Calculated properties

Task: estimate the hybrid DFT (HSE06) result for monoclinic As2Se3 in P21/c (carriers: electrons).
Answer: m_e* (HSE06, lightest direction) 0.56 mₑ, largest principal electron effective mass (HSE06) 1.51 mₑ, assured electron density-of-states effective mass (HSE06) 2.87 mₑ, electron Fermi-surface complexity factor calculated with the HSE06 hybrid functional 6.4, assured electron complexity factor (HSE06) 6.4 and smallest HSE06 direct gap between the first and second conduction bands near the band edge 0.04 eV

Q: What does r²SCAN+rVV10 give for Rb2NaSbSeS3 in Cm?
A: The lowest zone-centre optical mode frequency is 53 cm-1, the maximum zone-center phonon frequency with LO-TO splitting is 383 cm-1 and the mean polar phonon frequency is 87 cm-1.

Q: What does DD-RSH-CAM with spin-orbit coupling give for Ge3P4 in P-43m?
A: The calculated energy band gap is 0.71 eV.

Q: What does DFT (r2SCAN) give for the (21-30) surface plane of aluminum antimonide in P6_3mc?
A: The surface energy is 0.66 J m-2.

Task: estimate the HSE06, on the structure from r²SCAN+rVV10, of the electrons alone, at long wavelengths result for HfOSe in P2_13.
Answer: birefringence Δn calculated with HSE06 0.000 and refractive index n (HSE06) 2.683

Task: estimate the DFT (r2SCAN) result for SrMo6S8 in R-3.
Answer: volume 19.4 Å3/atom
As measured, it has a volume of 18.81 Å³/atom (diffraction).

Task: estimate the r²SCAN, harmonic result for ScRu2Ge2 in I4/mmm (element: Sc).
Answer: lowest Γ-point optical phonon frequency (r2SCAN, negative if imaginary) 84 cm-1, maximum Γ-point phonon frequency ω_max (r²SCAN, no non-analytic term correction) 305 cm-1, lowest wavenumber of the cell-doubling phonons calculated with r2SCAN (negative if imaginary) 51 cm-1, largest imaginary phonon frequency (r2SCAN, given as negative, 0 if none) 0 cm-1, maximum phonon frequency (r2SCAN) 313 cm-1 and phonon DOS centroid (r2SCAN) 181 cm-1

Q: What does DFT (r2SCAN) give for Rb4Au7Sn2 in R-3m?
A: The ρ_ph(300 K) along the most conductive axis is 61.23 μΩ cm, the ratio of the largest to the smallest principal resistivity is 1.83, the electrical resistivity due to phonon scattering at 77 K, calculated with Ziman's formula and the r2SCAN functional is 20.26 μΩ cm, the temperature coefficient of resistivity (TCR) due to electron-phonon scattering at 300 K, calculated with r2SCAN is 0.339 % per K, the electron transport lifetime τ_tr at 300 K (Drude model, r2SCAN) is 9.5 fs and the plasma energy ħω_p (r2SCAN) is 2.42 eV.

Q: What does AMSET without the carriers' screening of phonons (r²SCAN's bands fitted to HSE06's, with spin-orbit coupling) give for ZrBr2 in R-3m (temperature: 600, bands: hse06, carriers: electrons, doping: 19)?
A: The S (AMSET, n_e = 10¹⁹ cm⁻³, T = 600 K) is -499 μV/K, the AMSET-calculated power factor (PF) at 600 K, maximised over electron concentration is 57.0 μW/(cm K²), the peak n-type thermoelectric power factor S²σ at 600 K along the most favorable axis, from AMSET is 59.8 μW/(cm K²), the AMSET peak σS² along the most favourable axis divided by σS² along the least favourable axis at equal n-type doping and 600 K is 1.1 and the maximum n-type thermoelectric figure of merit at 600 K for an assumed κ_L is 1.77.

Task: estimate the DD-r²SCANH with spin-orbit coupling result for WSeS in P-6m2.
Answer: calculated energy band gap 1.15 eV
Experiment gives WSeS (P3m1) an optical gap of 1.89 eV (film, 1 layer, 4 K, reflectance contrast and photoluminescence).

Task: estimate the DFT (r2SCAN) result for Sc5N4F in I4/m.
Answer: E_form -2.29 eV per atom

Q: What does DFT (r2SCAN) give for CsNiCuP2 in P4/nmm?
A: The Drude plasma frequency for E ∥ a is 5.32 eV, the plasma frequency ω_p along b is 5.32 eV, the c-axis plasma frequency is 0.38 eV and the ω_p,mid/ω_p,min is 14.1.